First-principles data

At the SevenNet-0 (machine-learned potential) level, La2CoAlO6 (space group P4/mmm) shows a volume of 11.4 Å³ per atom.
In the lab, YTaO4 (P2/c) shows a volume of 12.25 Å³/atom (diffraction). According to PET-MAD-S 1.6 (machine-learned potential), M'-yttrium tantalate (space group P2/c, monoclinic) has a volume of 12.3 Å³ per atom.
At the AM05 level, CoNi3SiGe3 (space group Pm) shows a volume of 12.7 Å³ per atom.
At the PBE+D3(BJ) level, 4H-gallium nitride (started as P63mc) shows a volume of 11.1 Å³ per atom.
At the optB88-vdW level, MoWTaN₃ (space group R3, rhombohedral) (+0.75% biaxial strain in the (0001) plane) shows a volume of 10.6 Å³ per atom.
At the optB88-vdW level, ScInN2 (space group R-3m) (-4.5% uniaxial strain along [0001]) shows a volume of 12.0 Å³ per atom.
As measured, ZrO2 (P21/c) at ambient pressure has a volume of 11.70 Å³/atom (diffraction). According to PET-OMat-S (machine-learned potential), anatase-type ZrO2 (space group I41/amd) (at 3 GPa) has a volume of 14.3 Å³ per atom.
At the DFT-LDA level, CoGeH3 (space group Cmcm) (at 4 GPa) shows a volume of 7.5 Å³ per atom.
At the PET-OMat-S (machine-learned potential) level, TiSiC₂ (space group P3m1, trigonal) shows a volume of 11.9 Å³ per atom.
At the AM05 level, Al₂In₂HgCdO₈ (space group Pm, monoclinic) (-1.6% biaxial strain in the (001) plane) shows a volume of 12.4 Å³ per atom.
At the DFT (PBEsol) level, Cu₅Ir (space group C2/m, monoclinic) shows a volume of 11.9 Å³ per atom.
According to r2SCAN meta-GGA, Mg2PtPd (space group Fm-3m) has a volume of 15.5 Å³ per atom.
At the DFT (PBEsol) level, cubic perovskite cesium strontium fluoride (remark: doubtful) shows a volume of 21.3 Å³ per atom.
At the MACE-MPA-0 (machine-learned potential) level, InZr₂S₃ (space group P3̄m1, trigonal) (at 1 GPa) shows a volume of 20.8 Å³ per atom.
In the lab, Sb2Te3 (R-3m) shows a volume of 31.24 Å³/atom (diffraction). According to revPBE+D3, antimony telluride (space group R3̄m, rhombohedral) has a volume of 33.7 Å³ per atom.
Measurements on unstrained TeO3 (R-3c) find a volume of 11.27 Å³/atom (diffraction). At the DFT (PBEsol) level, β-tellurium trioxide (-1.5% biaxial strain in the (0001) plane) shows a volume of 11.4 Å³ per atom.